First-principles data

| Formula | Symmetry | System | Functional | Volume [Å³/atom] | experiment |
|---|---|---|---|---|---|
| Sc$_3$Co$_2$Ge$_3$ | Cmcm, #63 | - | DFT (r2SCAN) | 16.3 | volume = 16.76 Å³/atom (diffraction) |
| YPd3Ge | P4mm | - | DFT-PBEsol | 17.8 | - |
| Pb2BiTaO6 | P4/mmm | - | MACE-MPA-0 (machine-learned potential) | 15.6 | - |
| SiGe | Imm2, #44 | -1.6% uniaxial strain along [100] | PET-MAD-S 1.6 (machine-learned potential) | 21.2 | - |
| KOs$_2$S$_6$ | Fd$\bar{3}$m, #227 | - | PET-OMat-S (machine-learned potential) | 24.7 | - |
| Ru3Co | Imm2 | +1.5% uniaxial strain along [010] | PET-OMat-S (machine-learned potential) | 13.1 | - |
| CoRh2O4 | Fd-3m | -1% biaxial strain in the (001) plane | DFT (r2SCAN) | 10.9 | - |
| zirconium germanate | Cmmm, #65 | - | DFT (r2SCAN) | 11.1 | ZrGeO4 (I41/a): volume = 10.41 Å³/atom (diffraction) |
| BaSnZr$_2$O$_6$ | Pmm2, #25 | +0.5% biaxial strain in the (001) plane | DFT (r2SCAN) | 14.8 | - |
| Pb3SSe2 | Immm | - | LAK | 30.5 | - |
| GeSi$_2$C$_2$Sn | Imm2, #44 | - | DFT-PBE | 15.5 | - |
| LuIn$_3$O$_6$ | Cm, #8 | - | MACE-MPA-0 (machine-learned potential) | 13.8 | - |
| HfSiCSn | R3m | at 3 GPa | PET-OMat-S (machine-learned potential) | 17.7 | - |
| Nd$_2$VB$_2$ | Pnma, #62 | - | DFT-PBE | 20.3 | - |
| Lu$_4$Co$_7$Ni$_3$Ga$_4$ | R$\bar{3}$m, #166 | - | DFT-PBE | 14.6 | - |
| Ta$_3$TiB$_4$ | Pm$\bar{3}$m, #221 | - | rSCAN | 11.9 | - |